First-principles data

- AlB2-type TaB2 (P6/mmm): r2SCAN DOS within ~0.2 eV of E_F 0.319 states/eV per atom, Fermi-surface average of v_F 9.110 10⁵ m/s, Voigt–Reuss–Hill shear modulus 208.3 GPa, Young's modulus (Voigt–Reuss–Hill average) 512.5 GPa, C11 624.1 GPa, C12 152.0 GPa [observed: shear modulus = 228 GPa (powder), Young's modulus = 550 GPa]
- LaIrP (I41md): SCAN DOS within ~0.2 eV of E_F 0.623 states/eV per atom
- SrRuO2S (P4/mmm): WC DOS within ~0.2 eV of E_F 0.693 states/eV per atom, spin polarisation near the Fermi level 18.46 %
- A-type Pr2O3 (P-3m1): PBE DOS within ~0.2 eV of E_F 1.852 states/eV per atom, spin polarisation near the Fermi level 100 %, maximum site-projected spin moment 1.847 μB
- TiRuNiIr (P4mm): LAK DOS within ~0.2 eV of E_F 0.862 states/eV per atom, Fermi-surface average of v_F 2.418 10⁵ m/s
- TaAg3 (Pm-3m), under uniaxial strain of -1.5% in the [111] direction: PBE DOS within ~0.2 eV of E_F 1.870 states/eV per atom, applied uniaxial stress (σ > 0 for tension) -1.643 GPa
- PbSi4Ge5 (Cm): PBEsol (remark: doubtful) DOS within ~0.2 eV of E_F 0.069 states/eV per atom
- Na2HgCl3 (P-3m1): AM05 DOS within ~0.2 eV of E_F 0.765 states/eV per atom
- MnP-type NiSi (Pnma), -1% uniaxial strain along [010]: AM05 DOS within ~0.2 eV of E_F 0.244 states/eV per atom, E_strain 0.228 meV atom⁻¹, applied uniaxial stress (σ > 0 for tension) -0.762 GPa
- SiSn (I-4m2): LAK DOS within ~0.2 eV of E_F 0.368 states/eV per atom, Fermi-surface average of v_F 12.73 10⁵ m/s
- CdGeP2 (R3m): PBE+D3(BJ) DOS within ~0.2 eV of E_F 0.256 states/eV per atom, Fermi-surface average of v_F 3.531 10⁵ m/s
- Ba3Al2Sn2 (Immm), +2.4% biaxial strain in (001), no Poisson relaxation: AM05 DOS within ~0.2 eV of E_F 0.378 states/eV per atom
- PbSn4 (I-4m2): LDA (remark: doubtful) DOS within ~0.2 eV of E_F 0.131 states/eV per atom
- CSi5 (P3m1): revPBE DOS within ~0.2 eV of E_F 0.090 states/eV per atom
- B20 PtAl (P213), at 3 GPa: PBE (remark: doubtful) DOS within ~0.2 eV of E_F 0.166 states/eV per atom
- Ti2SiGe (P-6m2), -2.4% (0001) biaxial strain: r2SCAN (remark: doubtful) DOS within ~0.2 eV of E_F 0.368 states/eV per atom